DFT results

DFT-HSE06 run on beta-InSe in P63/mmc, sheet, 2 layers finished: computed direct band gap = 1.827 eV [expt.: bulk InSe (P63/mmc): band gap 1.27 eV (300 K, optical absorption)]
HSE06@PBE run on antifluorite sodium telluride finished: computed direct band gap = 2.844 eV